Calculated properties

PdSn3P4 (Pc, #7) by BEEF-vdW -> DOS near E_F (about ±0.4 eV) 0.276 states/eV per atom
TiMoGe (Pnma, #62), +2% uniaxial deformation along [010] by BLYP -> DOS near E_F (about ±0.4 eV) 0.562 states/eV per atom
NiWSe4 (P2/c, #13) by MS0 -> DOS near E_F (about ±0.4 eV) 0.605 states/eV per atom
In4GaAlN3As3 (Cm) by DFT (r2SCAN) -> DOS near E_F (about ±0.4 eV) 0.144 states/eV per atom
Ni8AgAu3 (P-6m2) by DFT (PBEsol) -> DOS near E_F (about ±0.4 eV) 1.713 states/eV per atom, highest spin magnetic moment among all atomic sites 0.444 μB
Au6In5Bi (R32, #155) by OFR2 -> DOS near E_F (about ±0.4 eV) 0.370 states/eV per atom
SnPbHg6Se6Te2 (Pm, #6) by DFT (r2SCAN) -> DOS near E_F (about ±0.4 eV) 0.235 states/eV per atom
NbRu6Si5 (Cmmm, #65) by DFT (r2SCAN) -> DOS near E_F (about ±0.4 eV) 0.540 states/eV per atom
Fe3GeTe2 (P6_3/mmc, #194) by OFR2 -> DOS near E_F (about ±0.4 eV) 0.597 states/eV per atom, spin polarization near E_F -0.92 %, highest spin magnetic moment among all atomic sites 2.632 μB [measured: ordered moment 1.625 μB (for Fe, saturation moment per Fe at 0 K)]
Ta2CrFe (P4/mmm, #123) by v2-sregTM -> DOS near E_F (about ±0.4 eV) 0.699 states/eV per atom, spin polarization near E_F 28.53 %, highest spin magnetic moment among all atomic sites 0.776 μB
In3B3N4P2 (Amm2), at 10 GPa by rev-vdW-DF2 -> DOS near E_F (about ±0.4 eV) 0.221 states/eV per atom
Ba3Sc2HfO9 (P-3m1), +0.5% biaxial strain in the (0001) plane by rSCAN -> DOS near E_F (about ±0.4 eV) 0.803 states/eV per atom
La6Sn3O2 (I4/mmm, #139) by hybrid DFT (HSE06) -> DOS near E_F (about ±0.4 eV) 0.399 states/eV per atom
MnW5 (Cmmm), spins ferromagnetic by TM -> DOS near E_F (about ±0.4 eV) 0.711 states/eV per atom, spin polarization near E_F 38.86 %, highest spin magnetic moment among all atomic sites 1.896 μB
Ti2Mn2Ir2GaSi (C222, #21), collinear up-up-down state by DFT (PBEsol) (remark: doubtful) -> DOS near E_F (about ±0.4 eV) 0.742 states/eV per atom, highest spin magnetic moment among all atomic sites 0.410 μB
In2Al4N3As3 (P3m1, #156) by DFT (r2SCAN) -> DOS near E_F (about ±0.4 eV) 0.069 states/eV per atom
Ba2PbScTi2O9 (P-3m1) by DFT (PBEsol) -> DOS near E_F (about ±0.4 eV) 0.555 states/eV per atom
WNi2Si3 (Pmc21), +1.5% biaxial strain in the (100) plane by DFT (LDA) -> DOS near E_F (about ±0.4 eV) 0.284 states/eV per atom
FePt3Ni8 (P2/m, #10) by BEEF-vdW -> DOS near E_F (about ±0.4 eV) 1.239 states/eV per atom, spin polarization near E_F -52.84 %, highest spin magnetic moment among all atomic sites 2.922 μB
PdPtS4 (Pca2_1, #29), lattice parameters set to PdPtSe4 values by r2SCAN-L (remark: doubtful: a control may not isolate what it is meant to, or may not be quite as described) -> DOS near E_F (about ±0.4 eV) 0.593 states/eV per atom
Hf6PtSn (P3, #143) by DFT (r2SCAN) -> DOS near E_F (about ±0.4 eV) 0.780 states/eV per atom, ΔE relative to the P-3 configuration 0.236 meV/atom
VCo3 (P6_3/mmc, #194), biaxially strained by -1% in the (10-10) plane by HISS -> DOS near E_F (about ±0.4 eV) 0.274 states/eV per atom
Ruddlesden–Popper Sr3V2O7, uniaxially strained by +3.6% along [100], zero transverse strain by DFT (r2SCAN) -> DOS near E_F (about ±0.4 eV) 0.301 states/eV per atom, spin polarization near E_F 96.97 %, highest spin magnetic moment among all atomic sites 1.022 μB, ΔE vs. the undeformed cell 11.80 meV/atom, longitudinal stress in uniaxial tension (+) or compression (−) 8.124 GPa
Al3B5N5As3 (P3m1, #156) by rev-vdW-DF2 -> DOS near E_F (about ±0.4 eV) 0.314 states/eV per atom